Computed values

DFT (r2SCAN) run on Re3OsN [P63mc] finished: volume = 12.6 Å³/atom
r²SCAN+rVV10 run on KNi2BiTe [I4mm] finished: volume = 23.8 Å³/atom
DFT (r2SCAN) run on SrZn2Sb2 [Pnma] finished: volume = 26.5 Å³/atom; vs experiment: SrZn2Sb2 (P-3m1): volume 27.06 Å³/atom (diffraction)
r²SCAN+U run on V3O7 [P-1] finished: volume = 11.5 Å³/atom